vdW-DF-cx gives SnGeSi4N8 [I-4] a calculated bandgap energy of 2.3 eV.
vdW-DF predicts that Y3ScO6 [R-3] has a calculated bandgap energy of 4.9 eV.
B1WC gives Mg2CdBN3 [P63/mmc] a calculated bandgap energy of 0.8 eV.
PBEsol+DMFT predicts that Mn2B2Sn [Cmmm] has a calculated bandgap energy of 0.0 eV.
GW (G0W0 from HSE06) gives Pb2AlTaO6 [P4/mmm] a calculated bandgap energy of 3.1 eV.
evGW0@r²SCAN gives Hf2SnSSe5 [P3m1] a calculated bandgap energy of 1.3 eV.
HSE06+D3 gives C2N2Te [Cmce] (under 3 GPa pressure) a calculated bandgap energy of 3.9 eV.
HSE06+D3 predicts that tin tetrafluoride [C2/c] has a calculated bandgap energy of 5.5 eV.
r2SCAN predicts that MgCd2SSe2 [Cm] has a calculated bandgap energy of 1.8 eV.
When KTaO3 (Pm-3m) is measured, the band gap is 3.5 eV (powder, diffuse reflectance). DD-r²SCANH gives perovskite KTO a calculated bandgap energy of 4.0 eV.
r²SCANh gives Cs4CdZnGe2 [C2/m] ((001) biaxial strain, ε = +1.5%) a calculated bandgap energy of 1.0 eV.
GFN1-xTB (tight binding) gives Zr2SeS [Ama2] a calculated bandgap energy of 0.0 eV.
r²SCAN+D3(BJ) predicts that C10H18Br2N4S2Sn [P-1] (+2.4% uniaxial strain along [010]) (remark: doubtful: the cells may differ in a second way, such as a distortion that only some of them made, so their differences needn't come from the stated change) has a calculated bandgap energy of 3.8 eV.
HSE06 gives ScBiO3 [Cc] a calculated bandgap energy of 3.8 eV.
HISS predicts that CaAlCl5 [C2/c] has a calculated bandgap energy of 6.2 eV.
LMBJ predicts that C28H22O2S4 [P21/c] (under 2 GPa pressure) has a calculated bandgap energy of 1.2 eV.